First-principles data

[r2SCAN] Y2Cu2MgS5 [P21/c]: V/N = 19.1 Å3/atom
[r²SCAN0] KPO3 [Pbcm], spin-paired calculation: V/N = 13.8 Å3/atom [measured: KPO3 (Pnma): volume 17.11 Å³/atom (diffraction)]